Simulation summary

compound; space group; case; functional; remark; result; experiment
Nb2Mo6C3N5; P3m1; tungsten at the molybdenum position (W_Mo) (site 2 of 6), 16.7% W; DFT-PBEsol; -; mean density of states in a window of roughly ±0.4 eV centred on E_F 0.318 states/eV per atom; -
BaMg5Al2; Immm; Zn substituting for Al, 1 in 16; DFT-HSE06; -; mean density of states in a window of roughly ±0.4 eV centred on E_F 0.363 states/eV per atom; -
La4SiAs2Se; P2/m; phosphorus at the silicon position (P_Si), 1 in 4; DFT-HSE06; doubtful: the average over energy may be far from the value at the Fermi level itself, and can even change the other way; mean density of states in a window of roughly ±0.4 eV centred on E_F 0.159 states/eV per atom; -
Cu2HgGeSe2Te2; C2; -; vdW-DF3-opt2; -; mean density of states in a window of roughly ±0.4 eV centred on E_F 0.165 states/eV per atom; -
Zr5Sb3Se; P6_3/mcm; sulfur at the selenium position (S_Se), 1 in 4; DFT-HSE06; -; mean density of states in a window of roughly ±0.4 eV centred on E_F 0.457 states/eV per atom; -
Ni5Al; Cmmm; Ga substituting for Al, 1 in 6; HISS; -; "mean density of states in a window of roughly ±0.4 eV centred on E_F 0.230 states/eV per atom; degree of spin polarisation around E_F -8.83 %; total magnetization of the cell 20.2 μB; highest spin moment of any atom 0.899 μB"; -
NiCo2Te4; I41/amd; neutral Co vacancy, 28-atom cell; revTPSS; -; mean density of states in a window of roughly ±0.4 eV centred on E_F 0.526 states/eV per atom; -
NbZn; P4/nmm; -; DFT-r2SCAN; -; mean density of states in a window of roughly ±0.4 eV centred on E_F 0.797 states/eV per atom; -
spinel MgV2O4; -; -; DFT-r2SCAN; not the ground state; "mean density of states in a window of roughly ±0.4 eV centred on E_F 0.513 states/eV per atom; degree of spin polarisation around E_F 99.55 %; highest spin moment of any atom 1.647 μB"; ordered moment 0.47 μB (for V, the component along c, at a low temperature, by neutron diffraction, on a single crystal)
Au3In4Sb2; P3m1; neutral vacancy on the gold sublattice (V_Au) (next to 7 In and 1 Sb), 36-atom cell; DFT-PBEsol; -; mean density of states in a window of roughly ±0.4 eV centred on E_F 0.376 states/eV per atom; -
YPd5Si; P4/mmm; neutral vacancy on the palladium sublattice (V_Pd) (11-fold site), 28-atom cell; DFT-PBEsol; -; mean density of states in a window of roughly ±0.4 eV centred on E_F 0.186 states/eV per atom; -
Pt2NiGe4; R-3m; -; DFT-PBEsol; -; mean density of states in a window of roughly ±0.4 eV centred on E_F 0.372 states/eV per atom; -
enargite-type Cu3SbS4; -; arsenic at the antimony position (As_Sb), 1 in 4; OFR2; -; mean density of states in a window of roughly ±0.4 eV centred on E_F 0.240 states/eV per atom; -
layered perovskite SRO214; -; nitrogen at the oxygen position (N_O) (next to 1 Ru), 1 in 20; DFT (LDA); -; mean density of states in a window of roughly ±0.4 eV centred on E_F 0.535 states/eV per atom; -
hexagonal palladium monotelluride; -; phosphorus at the palladium position (P_Pd), 1 in 16; optB88-vdW; -; mean density of states in a window of roughly ±0.4 eV centred on E_F 0.541 states/eV per atom; -
Pt3SSe3Te2; Cm; bismuth at the tellurium position (Bi_Te) (site 2 of 2), 1 in 12; DFT-r2SCAN; -; mean density of states in a window of roughly ±0.4 eV centred on E_F 0.209 states/eV per atom; -
MgRh4NiIn2; P4/mmm; -; DFT-r2SCAN; -; "mean density of states in a window of roughly ±0.4 eV centred on E_F 0.486 states/eV per atom; degree of spin polarisation around E_F -47.38 %; highest spin moment of any atom 1.158 μB"; -
CuFeCoGe2; Pmma; -; vdW-DF2; -; mean density of states in a window of roughly ±0.4 eV centred on E_F 0.800 states/eV per atom; -
Ca4Mg3; R-3; neutral native calcium interstitial (Ca_i), 28-atom cell; HISS; -; mean density of states in a window of roughly ±0.4 eV centred on E_F 0.655 states/eV per atom; -
Rh21NiPt2; Immm; -; DFT-PBEsol; -; "mean density of states in a window of roughly ±0.4 eV centred on E_F 1.446 states/eV per atom; degree of spin polarisation around E_F -0.03 %; highest spin moment of any atom 0.401 μB; ΔE_mix vs. Fm-3m Rh7Pt and Fm-3m Rh7Ni -0.162 meV atom⁻¹"; -
Mg2TiPd9; P4/mmm; -; optB88-vdW; -; mean density of states in a window of roughly ±0.4 eV centred on E_F 0.832 states/eV per atom; -
ordered Mo0.5W0.5ReS2Te2; Cm; -; r2SCAN+SOC; -; mean density of states in a window of roughly ±0.4 eV centred on E_F 0.225 states/eV per atom; -
Hf5Si3; P63/mcm; Lu substituting for Hf (8-fold site), 1 in 20; TASK; -; mean density of states in a window of roughly ±0.4 eV centred on E_F 0.412 states/eV per atom; -
Cu2O3; Cmmm; Ni substituting for Cu (site 2 of 3), 1 in 12; r2SCAN+rVV10; -; "mean density of states in a window of roughly ±0.4 eV centred on E_F 0.403 states/eV per atom; degree of spin polarisation around E_F -5.62 %; total magnetization of the cell 7.903 μB; highest spin moment of any atom 0.692 μB"; -
V5RuGe2; P-4m2; copper at the ruthenium position (Cu_Ru), 1 in 4; DFT-PBEsol; -; mean density of states in a window of roughly ±0.4 eV centred on E_F 0.705 states/eV per atom; -
Ca3LaGe2; Pmc2_1; -; r2SCAN+D3(BJ)-ATM; -; mean density of states in a window of roughly ±0.4 eV centred on E_F 0.699 states/eV per atom; -
barium silicide (BaSi2); P6/mmm; neutral sulfur in an interstitial position (S_i), 36-atom cell; r2SCAN+SOC; -; mean density of states in a window of roughly ±0.4 eV centred on E_F 0.499 states/eV per atom; -
Ta4AlB10; P6/mmm; niobium at the tantalum position (Nb_Ta) (site 1 of 2), 8.33% Nb; v2-sregTM; -; mean density of states in a window of roughly ±0.4 eV centred on E_F 0.254 states/eV per atom; -
Mg2BiO4; I4_1/amd; neutral carbon in an interstitial position (C_i), 28-atom cell; DFT-r2SCAN; -; mean density of states in a window of roughly ±0.4 eV centred on E_F 0.000 states/eV per atom; -
HfTa2VC3; R3m; -; HISS; -; mean density of states in a window of roughly ±0.4 eV centred on E_F 0.374 states/eV per atom; -
Hf5SnSb2; C2/c; germanium at the tin position (Ge_Sn), 1 in 4; r2SCAN+D3(BJ)-ATM; -; mean density of states in a window of roughly ±0.4 eV centred on E_F 0.624 states/eV per atom; -
Ru2PtGa4; I4/mmm; -; DFT-r2SCAN; -; mean density of states in a window of roughly ±0.4 eV centred on E_F 0.379 states/eV per atom; -